{"compound": "Zr5Hf2C3N4", "space_group": "Cm, no. 8", "system": "neutral vacant Zr site (site 3 of 5), 42-atom cell", "method": "r²SCAN", "mean outward relaxation of the nearest neighbours around the defect [Å]": 0.131, "maximum host-atom displacement Δr_max [Å]": 0.149}
{"compound": "Ba2MgBi2", "space_group": "Ibam", "method": "r²SCAN", "remark": "doubtful", "hole eff. mass (directional harmonic avg.) [m0]": 0.357}
{"compound": "La6GeTe3S2", "space_group": "C2/m", "system": "(010) surface, 19.3 Å film", "method": "HISS", "electronic density of states near the Fermi level (within about 0.2 eV) [states/eV per atom]": 0.384}
{"compound": "NiIn2Te4", "space_group": "I-4", "system": "Sb substituting for Te, 1 in 20", "method": "PET-OMat-S (machine-learned potential)", "substitution energy E_sub [eV]": 0.6}
{"compound": "PtNi8Si3", "space_group": "P1, no. 1", "system": "far pair", "method": "HSE", "electronic density of states near the Fermi level (within about 0.4 eV) [states/eV per atom]": 0.362}
{"compound": "GaNiCe", "space_group": "P-62m, no. 189", "measured": "a = 6.951, c = 3.979 Å", "method": "r²SCAN", "lattice constant a [Å]": 6.841, "c-axis length [Å]": 3.977}
{"compound": "LaRhPF", "space_group": "P4/nmm", "system": "(101) surface, 10.7 Å film", "method": "SG4", "calculated energy gap [eV]": 0.0}
{"compound": "Tl2Se5", "space_group": "C2/m, no. 12", "system": "(110)-oriented surface, 12.3 Å film", "method": "GGA-PBEsol", "remark": "doubtful: this method may have relaxed the cell to another structure than the given one", "ionization potential (IP) [eV]": 4.4}
{"compound": "Al9Ga12Ge2P19", "space_group": "P1, no. 1", "system": "middle pair", "method": "PET-OMat-S (machine-learned potential)", "pair binding energy (negative = bound) [eV]": 0.463}
{"compound": "ordered NbAs0.375P0.625", "space_group": "Cmm2, no. 35", "system": "neutral vacant P site (site 2 of 3), 32-atom cell, from the pure elements", "method": "GGA-PBEsol", "energy of formation [eV]": 4.6}
{"compound": "RhSrGeSi2", "space_group": "I4mm, no. 107", "system": "neutral vacant Rh site, 25-atom cell", "method": "HSE", "electronic density of states near the Fermi level (within about 0.4 eV) [states/eV per atom]": 0.311}
{"compound": "MoNa2F6", "space_group": "P-31m, no. 162", "method": "LC-ωPBE", "calculated occupied-unoccupied gap [eV]": 8.538, "maximum atom-resolved spin moment [μB]": 1.318}
{"compound": "NiPtBi2", "space_group": "P-3m1", "system": "(11-20) surface, 8.5 Å film", "method": "r²SCAN", "E_surf [J m⁻²]": 0.7}
{"compound": "LaOH", "space_group": "R-3m, no. 166", "system": "O-site N, 1 in 8", "method": "GGA-PBEsol", "total magnetic moment per cell [μB]": 1, "maximum atom-resolved spin moment [μB]": 0.449}
{"compound": "TaW3Se7Te", "space_group": "P3m1", "system": "S substituting for Te, 1 in 4", "method": "BEEF-vdW", "electronic density of states near the Fermi level (within about 0.4 eV) [states/eV per atom]": 0.213}
{"compound": "Co2Fe2Mn", "space_group": "Fmmm, no. 69", "method": "r²SCAN", "magnetic moment per atom [μ_B/atom]": 2.6}